Computed values

## SiAs2O7 (space group P63/m, #176)
HSE06@PBE results
calculated minimum vertical band gap: 4.833 eV

## hexagonal cadmium telluride
LDA results
electron band mass: 0.06 m₀
lab value: CdTe (F-43m): electron mass = 0.11 m_e (density-of-states)

## 2H-elemental silver, (0001) in-plane biaxial strain of +1.5%, no out-of-plane cell relaxation
PBE results
average DOS within approximately ±0.2 eV of the Fermi level: 0.296 states/eV per atom
Fermi-surface average of v_F: 13.16 10⁵ m/s
strain energy per atom: 4.892 meV per atom
avg. in-plane stress (+ = tension): 2.858 GPa

## ordered GaSb0.8As0.2 (space group R3m, #160)
PBE results
volume: 29.3 Å³ per atom

## ilmenite NaBiO3 (space group R-3)
PBEsol results
density: 6.403 g cm⁻³
average nearest-neighbor distance: 2.157 Å
cell length a: 5.606 Å
lattice parameter c: 16.01 Å
⟨d_NN⟩ (Na site, 3-fold coordination): 2.356 Å
lab value: density = 6.5 g/cm³ (given as relative density), a = 5.567, c = 15.989 Å (neutron powder diffraction)

## indium vanadate (space group I41/a, #88), ε_[110] = -0.75%, uniaxial
MACE-MPA-0 (machine-learned potential) results
volume: 11.4 Å³ per atom
lab value: unstrained InVO4 (Cmcm): volume = 13.53 Å³/atom (diffraction)

## YGaAl2N4 (space group P3m1)
PBEsol results
calculated minimum vertical band gap: 2.258 eV

## lutetium(III) sulfide (space group R-3c, #167)
r2SCAN results
calculated electronic band gap: 2.87 eV
lab value: band gap = 3.44 eV (295 K, optical absorption edge)